Simulation summary

Formula	Space group	Method	Magnetic moment [μB per atom]	measured
PtNi	R-3m, #166	DFT-HSE06	0.59	Ni0.5Pt0.5 (alloy, Fm-3m): saturation moment per atom 0.22 μB (average moment per atom)